{"formula": "GaMoO4F", "sg": "P4/nmm, tetragonal", "xc": "HSE06", "computed direct gap Eg,dir [eV]": 4.747}
{"formula": "RbIO3", "sg": "Pmn21, orthorhombic", "case": "in the unit cell of CsIO3", "xc": "rev-vdW-DF2", "computed direct gap Eg,dir [eV]": 3.288, "experiment": "unstrained RbIO3 (R3m): optical gap 4.0 eV (at an unstated temperature)"}
{"formula": "BaAg2SiS2Te2", "sg": "C2", "xc": "r2SCAN-L", "computed direct gap Eg,dir [eV]": 1.134}
{"formula": "SrBi2In2O7", "sg": "R32, rhombohedral", "xc": "HSE06", "computed direct gap Eg,dir [eV]": 4.282}
{"formula": "half-Heusler ScPtSb", "xc": "sX-LDA", "computed direct gap Eg,dir [eV]": 1.280}
{"formula": "CdPo", "sg": "F-43m, cubic", "xc": "r2SCANh", "computed direct gap Eg,dir [eV]": 0.391}
{"formula": "SnGe3O6", "sg": "R3", "case": "at 1.5 GPa", "xc": "r2SCAN+rVV10", "computed direct gap Eg,dir [eV]": 3.627}
{"formula": "NSe2O", "sg": "P-1", "case": "at 0.5 GPa", "xc": "HSE06+D3(BJ)", "computed direct gap Eg,dir [eV]": 2.053}
{"formula": "BeZn2Se3", "sg": "Imm2, orthorhombic", "case": "in the unit cell of BeZn2S3", "xc": "BLYP+U", "computed direct gap Eg,dir [eV]": 2.478}
{"formula": "SnGe3Si6", "sg": "R3m, rhombohedral", "case": "(0001) in-plane biaxial strain of +2.4%", "xc": "HSE06", "computed direct gap Eg,dir [eV]": 0.612, "ΔE vs. the undeformed cell [meV atom⁻¹]": 14.87, "mean biaxial stress (tension positive) [GPa]": 4.287}
{"formula": "Ga4BSb5", "sg": "I-4m2, tetragonal", "xc": "MGGAC", "computed direct gap Eg,dir [eV]": 0.527}
{"formula": "ScVO4", "sg": "P2/c, monoclinic", "xc": "HSEsol", "computed direct gap Eg,dir [eV]": 3.513, "experiment": "ScVO4 (I41/amd): optical gap 3.49 eV (77 K, lowest band of the luminescence excitation spectrum)"}